Computed values

compound	symmetry	system	measured	method	remark	result
C4FeTm2	No. 72	(010)-oriented surface	-	r2SCAN	-	E_surf 1.04 J m-2
In2Ti5W3	No. 83	-	-	r2SCAN	-	total magnetic moment per atom 0.00 μB per atom
BiO5Sr3	No. 1	-	-	r2SCAN	-	D_calc 5.60 g/cm³; energy relative to competing phases 119 meV per atom; cohesive energy (E_coh) 4.76 eV per atom
Ca3GeN2Pm3Tl	No. 166	(11-20)-oriented surface	-	r²SCAN+rVV10	-	E_surf 1.18 J m-2
Fe2SnTa	No. 225	-	-	r2SCAN	-	cell volume per atom 14.7 Å3/atom
Co3In2RhTi2	No. 224	-	-	r2SCAN	-	formation energy -0.39 eV per atom
Cu2FeGe4Sr4Zn	No. 156	-	-	r2SCAN	-	modulus of rigidity 33 GPa; tensile modulus 82 GPa
BaHfNi2O6	No. 1	-	-	r²SCAN+U	-	calculated band-gap energy 0.52 eV
CuWO4 (cupric tungstate)	No. 15	-	CuWO4 (P-1): ordered moment = 0.67 μB (for Cu)	r²SCAN+U	-	largest site-resolved magnetic moment 0.72 μ_B; saturation magnetic polarisation Js 0.00 T; energy advantage of parallel spin alignment over the best alternative arrangement -2 meV per magnetic atom
Bi3ScSn2	No. 55	-	-	r²SCAN+rVV10	-	total magnetic moment per atom 0.00 μB per atom
AsCuFeO5	No. 62	-	-	a test of r²SCAN's magnetic order (no splitting calculated)	not an altermagnet	average altermagnetic spin splitting (HSE06) 0.000 eV
AsCaK8O24ReSrW4	No. 1	start: HSE06	-	GW (G0W0@HSE06)	-	calculated band-gap energy 6.42 eV
H7LuMgTi	No. 156	-	-	r²SCAN+rVV10	-	cell volume per atom 8.0 Å3/atom
Bi5In2Ni3	No. 10	-	-	r²SCAN+rVV10	-	total magnetic moment per atom 0.00 μB per atom
Al2O3	Pbcn	-	Al2O3 (phase not stated): electronic permittivity = 3.13 (square of refractive index)	r2SCAN	-	r2SCAN electronic dielectric constant 3.18
CoO4Sr2Zn	No. 14	-	-	r²SCAN+U	-	total magnetic moment per atom 0.00 μB per atom
AlNi3Sn	No. 164	-	-	r2SCAN	-	cell volume per atom 13.5 Å3/atom
Mn3GeB	Pm-3m	(100) surface	-	r2SCAN	-	E_surf 1.21 J m-2
AuP	No. 14	-	-	r²SCAN+rVV10	-	formation energy -0.10 eV per atom
CoCu	No. 187	-	-	PBEsol+DMFT at 600 K with a fixed double counting, paramagnetic	-	calculated paramagnetic-phase band gap from dynamical mean-field theory 0.0 eV; m*/m_DFT from DMFT 2.77; coefficient of the T-linear electronic heat capacity per formula unit in DMFT 33.3 mJ/(mol K²); largest DMFT instantaneous local moment m_inst along the spin quantisation axis 1.65 μ_B; largest PM-state long-lived site magnetic moment along one axis calculated with DMFT 1.00 μ_B
Br2I2RbTl	No. 40	-	-	G0W0@r²SCAN	-	min. Eg^dir (G0W0, r2SCAN start) 4.33 eV; Eg,dir − Eg (G0W0 on r2SCAN) 0.05 eV
AuMgS4ScSi	No. 58	-	-	r²SCAN+rVV10	-	cell volume per atom 25.3 Å3/atom
O7Ta2Ti	No. 15	-	-	r²SCAN+rVV10	-	total magnetic moment per atom 0.00 μB per atom
BeNaSb	No. 129	-	BeNaSb (P63/mmc): volume = 23.10 Å³/atom (diffraction)	r2SCAN	-	cell volume per atom 21.3 Å3/atom